DFT results

| Formula | Space group | System | Functional | Remark | Calculated energy gap [eV] | measured |
|---|---|---|---|---|---|---|
| monoclinic Mo4Se5S3 | Cm | -1% uniaxial strain along [010] | HSE06@PBE | - | 1.3 | - |
| orthorhombic CsAu2Br3 | Cmcm | - | HSE06@PBE | - | 2.3 | - |
| GaAs (gallium arsenide) | - | - | PBE | doubtful: the gap is so narrow that the bands may be crossed or inverted | 0.1 | band gap 1.43 eV (sphalerite, at Γ) |
| cubic cesium tin bromide | Pm-3m | +1% uniaxial strain along [110] | PBE+D3(BJ) | - | 0.5 | - |
| trigonal ZrSn3Se8 | P-3m1 | +3% uniaxial strain along [1-100], other dimensions held | LDA | - | 0.0 | - |
| trigonal GaAlAs2 | P3m1 | - | HSE06@PBE | - | 1.6 | - |
| perovskite KMgF3 | Pm-3m | - | HSE06 | - | 9.5 | - |
| laurite (ruthenium disulfide) | - | +0.75% biaxial strain in the (001) plane | r²SCAN | - | 0.9 | unstrained RuS2 (Pa-3): band gap 1.3 eV (single crystal, optical) |
| zinc-blende tin carbide | - | at 12 GPa | mBJ | - | 1.6 | - |
| trigonal Al2NP | P3m1 | +1.2% uniaxial strain along [1-100] | r2SCAN+D3(BJ) | - | 0.0 | - |
| hexagonal W2BSi | P-6m2 | on the lattice of W2CSi | PBEsol | - | 0.0 | - |
| tetragonal BaSrHf2O6 | P4/mmm | +3% biaxial strain in the (110) plane | HSE06@PBE | - | 5.1 | - |
| PtSSe | - | atomically thin sheet | PBEsol | - | 1.5 | - |
| Si2N2O | Cmc21 | - | PBE | - | 4.9 | - |
| layered Li2MnO3 | C2/m | +1.5% uniaxial strain along [100] | PW91 | not the ground state | 1.5 | unstrained Li2MnO3 (C2/m): optical gap 2.03 eV (roughly, at an unstated temperature, from the optical absorption edge) |
| B2 YMg | Pm-3m | - | PBE | - | 0.0 | - |
| CaHfMn4Si4 | C2/m | - | r²SCAN | - | 0.0 | - |
| cubic Y2O3 (yttrium oxide) | Ia-3 | on the lattice of In2O3 | mBJ | - | 6.1 | unstrained Y2O3 (Ia-3): band gap 5.6 eV (approximate) |
| NbW3O8 | - | sheet | RPBE | - | 0.0 | - |
| TaNbAs2 | Imm2 | +1.6% biaxial strain in the (100) plane | PBE0 | - | 0.0 | - |
| Pb2HfZrO6 | P4/mmm | - | r²SCAN | - | 2.9 | - |
| cubic Cs4SnS4 | P-43m | - | HSE06@PBE | - | 3.5 | - |
| tetragonal Ba2ZrSnO6 | P4/mmm | - | HSE06@PBE | - | 3.9 | BaZr0.5Sn0.5O3 (alloy, Pm-3m): band gap 4.2 eV (UV-vis diffuse reflectance at room temperature) |
| rock-salt lead telluride | - | +2.4% biaxial strain in the (111) plane | HSE06 | - | 0.7 | unstrained PbTe (rock salt, Fm-3m): band gap 0.19 eV (4 K, earlier experiment) |
| tetragonal SnSi3 | P-4m2 | - | GW (G0W0@LDA) | - | 0.7 | - |
| Cd4As2Se | P-6m2 | - | r2SCAN+D4 | - | 0.0 | - |
| cubic titanium dioxide | Fm-3m | - | HSEsol | - | 2.5 | TiO2 (I41/amd): band gap 3.4 eV |
| cubic Sr2PbZrO6 | Fm-3m | at 2.5 GPa | HSE06@PBE | - | 4.5 | - |
| rutile germanium dioxide | - | +0.75% uniaxial strain along [001] | GW (G0W0@PBEsol) | - | 3.6 | unstrained GeO2 (rutile, P42/mnm): band gap 4.6 eV (single crystal, spectroscopic ellipsometry) |
| tetragonal Ru2IrNi2Al5 | P4mm | +1.5% biaxial strain in the (001) plane | PBEsol | - | 0.0 | - |
| monoclinic WMo2N3 | C2/m | +5.4% shear strain between [100] and [010] | r²SCAN | - | 0.0 | - |
| fluorite zirconia | - | - | PBEsol | - | 3.4 | band gap 5.8 eV (cubic fluorite, indirect) |